First-principles data

Crystal	Symmetry	System	Theory	V/N [A^3/atom]	experiment
In8N5P3	P3m1	-	PET-OMat-S (machine-learned potential)	19.6	-
fluorite-type PtGa2	Fm-3m	-	optB86b-vdW	17.7	volume 17.21 Å³/atom (diffraction)
CuSn2ZnO4	P4mm	at 2 GPa	r²SCAN+D3(BJ)	13.6	-
ZrSn2PtSe8	C2/m	-	DFT (r2SCAN)	26.2	-
YAu2	I4/mmm	-	PET-OMat-S (machine-learned potential)	21.2	-
In2O3	P3121	(11-20) in-plane biaxial strain of -0.5%	DFT (PBEsol)	12.2	unstrained In2O3 (R-3c): volume 12.61 Å³/atom (diffraction)
CdZn2O3	Cm	-	PET-OMat-S (machine-learned potential)	13.8	-
GeC	R-3m	-	DFT (LDA)	12.0	-
V2TaTiC4	P2/c	(100) in-plane biaxial strain of +0.75%	DFT (r2SCAN)	9.9	-
B2 ScAg	-	-	PET-OMat-S (machine-learned potential)	20.3	volume 19.86 Å³/atom (diffraction)
Zn3P2	Ia-3	-	DFT (r2SCAN)	18.2	Zn3P2 (P42/nmc): volume 18.59 Å³/atom (diffraction)
GeSi3O8	Fmm2	pressure: 12 GPa	DFT (PBEsol)	16.9	-